Q: What does r2SCANh give for V3RhIn12O28 (space group P1)?
A: The density is 6.65 g/cm³ and the energy above competing phases is 90 meV/atom.

Task: estimate the r²SCAN result for Bi3AgPd12 (space group P4/mmm).
Answer: calculated band gap 0.00 eV

Task: estimate the r²SCAN result for Cu in dilute solid solution in Mo5C2 (space group C2/c).
Answer: heat of solution of Cu 1.20 eV, heat of solution of Cu at saturation 1.20 eV, change of volume by one atom of Cu -2.2 Å³ and excess of the heat at saturation over that from the element 0.00 eV

Q: What does r²SCAN give for HgCu4Dy (space group F-43m)?
A: The bulk modulus is 122 GPa.

Q: What does r2SCAN+rVV10 give for Pd7Ag2 (space group P-31m)?
A: The energy of formation is -0.02 eV/atom.

Q: What does the study of a defect (r2SCAN, along one configuration coordinate) give for substitutional potassium on the cadmium site in Cd5OS4 (space group I-4m2)?
A: The width of the defect's emission band at half its height, at 300 K is 0.42 eV and the defect's Huang-Rhys factor is 22.5.

Task: estimate the r²SCAN result for RuMnLaGe2 (space group I-4m2).
Answer: shear modulus 64 GPa and Young's modulus 161 GPa

Task: estimate the r²SCAN result for the (103) face of Zr2YN3 (space group Immm).
Answer: adsorption energy of whole H2 in r2SCAN -0.10 eV

Q: What does r²SCAN give for the (001) face of Cu3BaSi2 (space group Cmcm)?
A: The work function is 3.01 eV.

Task: estimate the r²SCAN result for the (301) face of Pt4Co5 (space group I4/mmm).
Answer: surface energy 1.87 J/m2

Q: What does GGA-PBEsol give for the (210) surface of A15 V3As (space group Pm-3n)?
A: The surface energy is 2.61 J/m2.

Q: What does the study of a defect (r2SCAN+rVV10, against HSE06's band edges) give for interstitial F in TiS3 (space group P21/m)?
A: The defect's formation energy in mid-gap, under the growth that favours it is 2.21 eV and the interstitial's formation energy in mid-gap, from its element is -1.20 eV.

Task: estimate the r²SCAN result for the (10-10) surface of Ho2RuIr3 (space group P63/mmc).
Answer: surface energy 2.20 J/m2

Q: What does r²SCAN give for the (010) face of OsEr4Br4 (space group C2/c)?
A: The surface energy is 0.20 J/m2.

Task: estimate the HSE result for zinc-blende BeO.
Answer: volume 6.8 Å³/atom
In the lab, BeO (P63mc) shows a volume of 6.90 Å³/atom (diffraction).

Q: What does r²SCAN give for the (111) surface of YNiBC (space group P4/nmm) (no spin)?
A: The surface energy is 1.58 J/m2.

Q: What does r²SCAN give for a neutral Pd vacancy in SmPdSn (space group Pnma) (remark: 4f moments left out)?
A: The change of the net moment by a vacancy is 0.00 μB.

Task: estimate the r²SCAN result for Mo2Be3B2 (space group Cmmm).
Answer: net moment 0.08 μB/atom

Task: estimate the r²SCAN result for Sc3Mn4Ge4 (space group Immm).
Answer: energy of formation -0.59 eV/atom

Q: What does vdW-DF-cx give for GeAs4Se7 (space group P-3m1)?
A: The volume is 22.4 Å³/atom.

Q: What does r²SCAN give for the (21-31) face of Al2Cu3Ca (space group P6/mmm)?
A: The surface energy is 1.31 J/m2.

Q: What does r2SCAN+U give for a neutral vacancy on the oxygen sublattice in Al2ZnO4 spinel (space group Fd-3m)?
A: The change of the net moment by a vacancy is 0.00 μB.

Task: estimate the r²SCAN result for the (10-10) face of Zn18Mg17SrSe18S18 (space group P3m1).
Answer: surface energy 0.47 J/m2

Q: What does r²SCAN give for Y10C3Bi4 (space group I4/mmm)?
A: The bulk modulus is 72 GPa.